| compound | space group | experimental value | functional | result |
|---|---|---|---|---|
| cobalt chromium germanide (Co2CrGe) | P4/mmm, #123 | - | r²SCAN | electric field gradient Vzz at Co 3.81 ×10²¹ V/m²; asymmetry parameter η of the Co EFG tensor 0.39; size of the Co NMR quadrupolar coupling CQ 38.7 MHz; highest Co NQR frequency 8.16 MHz; electric field gradient Vzz at Cr -1.43 ×10²¹ V/m²; asymmetry parameter η of the Cr EFG tensor 0.00 |
| calcium bismuth iron oxide (CaBiFe2O6) | I4mm, #107 | - | r2SCAN+U | Fe spin moment magnitude (with SOC) 3.54 Bohr magnetons |
| NaCu2(SeO4)2(OH)2 | C2/m, #12 | - | r²SCAN | mean Bader basin volume V_Bader of Na 9.2 Å³; mean Bader basin volume V_Bader of Cu 8.9 Å³; mean Bader basin volume V_Bader of H 1.6 Å³; mean Bader basin volume V_Bader of Se 8.1 Å³; mean Bader basin volume V_Bader of O 14.7 Å³ |
| magnesium mercury sulfide (MgHgS2) | R3m, #160 | - | r2SCAN shifted to the HSE06 gap | long-wavelength limit of the optical refractive index n∞ 2.36; clamped-ion dielectric permittivity ε(∞) 5.56; index of refraction n for 589 nm light 2.61; long-wavelength Δn 0.028; double refraction for 589 nm light 0.016; direct absorption edge (α = 1 μm⁻¹) 1.72 eV |
| SrCaV2O6 | Pmc21 | - | r2SCAN+U | VB1–VB2 splitting in the spin channel of the VBM 0.00 eV |
| KFe2(HSeO3)(SeO3)3 | P2, #3 | - | r2SCAN+U | conduction-band effective mass 17.00 m0 |
| yttrium ruthenium antimonide (Y5Ru2Sb) | I4/mcm, #140 | - | r²SCAN | ρλ along the worst axis 29.3 ×10⁻¹⁶ Ω m² |
| NbCoB2 | Pnma | - | r²SCAN | bulk modulus 277 GPa |
| W-Mn-Fe compound WMnFe | R-3m, #166 | - | r²SCAN | E_form 0.14 eV/atom |
| Na2CmF6 | P-3, #147 | - | r2SCAN shifted to the HSE06 gap | theoretical absorption threshold measured from the band-gap energy 0.22 eV; direct absorption edge (α = 10 μm⁻¹) 2.39 eV; coefficient of direct absorption for 589 nm light 0.00 per μm; ideal solar cell efficiency for a 0.5 μm thick absorber with direct absorption only 16.1 % |
| C8H7ClO2Ru | P21/c, #14 | - | r2SCAN+rVV10 | average volume per atom 11.5 Å^3/atom |
| palladium gold bromide (Pd2AuBr6) | C2/m, #12 | - | r2SCAN+rVV10 shifted to the HSE06 gap | index of refraction at 589 nm for light polarized perpendicular to the ab-plane 2.35; refractive index along the a axis at 589 nm 2.82; refractive index n along [010] at λ = 589 nm 3.14 |
| potassium barium tantalum oxide (KBaTaO4) | I4mm, #107 | - | r²SCAN | electric field gradient Vzz at K -0.03 ×10²¹ V/m²; asymmetry parameter η of the K EFG tensor 0.00; size of the K NMR quadrupolar coupling CQ 0.044 MHz; highest K NQR frequency 0.022 MHz; electric field gradient Vzz at Ba -3.42 ×10²¹ V/m²; asymmetry parameter η of the Ba EFG tensor 0.00 |
| scandium nickel germanide (ScNiGe2) | R-3m, #166 | - | r²SCAN | Sc 3d orbital occupancy per atom 2.0; occupied Sc 3d band centre relative to EF -2.38 eV; Ni 3d orbital occupancy per atom 8.9; occupied Ni 3d band centre relative to EF -2.46 eV; Ge 4s orbital occupancy per atom 1.4; occupied Ge 4s band centre relative to EF -9.33 eV |
| silver neptunium titanium oxide (AgNpTiO6) | P-31c, #163 | - | r2SCAN shifted to the HSE06 gap + spin-orbit coupling | long-wavelength limit of the optical refractive index n∞ 2.64; clamped-ion dielectric permittivity ε(∞) 6.97; index of refraction n for 589 nm light 2.69; long-wavelength Δn 0.306; double refraction for 589 nm light 0.280; direct absorption edge (α = 1 μm⁻¹) 1.79 eV |
| TlAgBeBr4 | P21/m | - | r2SCAN+rVV10 | mean Bader basin volume V_Bader of Tl 31.4 Å³; mean Bader basin volume V_Bader of Ag 20.5 Å³; mean Bader basin volume V_Bader of Be 2.1 Å³; mean Bader basin volume V_Bader of Br 33.7 Å³ |
| lanthanum magnesium arsenide (La2MgAs2) | P4/mbm, #127 | - | r2SCAN+rVV10 | La 5d PDOS at EF (states/eV/La atom) 0.17; La 4f PDOS at EF (states/eV/La atom) 0.027; As 4s PDOS at EF (states/eV/As atom) 0.001; As 4p PDOS at EF (states/eV/As atom) 0.054 |
| zirconium diselenide (ZrSe2) | P21/m, #11 | ZrSe2 (P-3m1): smallest direct gap 1.61 eV, band gap 1.18 eV | HSE06 | theoretical Eg^dir 1.62 eV; theoretical band gap in the presence of spin-orbit coupling 1.27 eV |
| Cu-Au-Al compound CuAu5Al4 | Immm, #71 | - | r²SCAN | mean Bader basin volume V_Bader of Cu 15.3 Å³; mean Bader basin volume V_Bader of Au 24.5 Å³; mean Bader basin volume V_Bader of Al 7.3 Å³ |
| Mg-Zr-Bi compound Mg6ZrBi | Amm2, #38 | - | r²SCAN | ρλ along the worst axis 46.8 ×10⁻¹⁶ Ω m² |
| La-Pd-Ga compound La2Pd4Ga3 | Cmce, #64 | - | r²SCAN | average volume per atom 19.2 Å^3/atom |
| barium hafnium tantalum oxide (Ba2HfTaO6) | Fm-3m, #225 | - | r²SCAN | E_form -3.38 eV/atom |
| BaAuZn2Al | Imm2 | - | r²SCAN | interband ε2 at 3 eV 8.7; interband ε2 at 5 eV 4.4 |
| NaMnPaS4 | Imma | - | r2SCAN shifted to the HSE06 gap | theoretical absorption threshold measured from the band-gap energy 0.11 eV; direct absorption edge (α = 10 μm⁻¹) 2.60 eV; coefficient of direct absorption for 589 nm light 0.00 per μm; ideal solar cell efficiency for a 0.5 μm thick absorber with direct absorption only 15.4 % |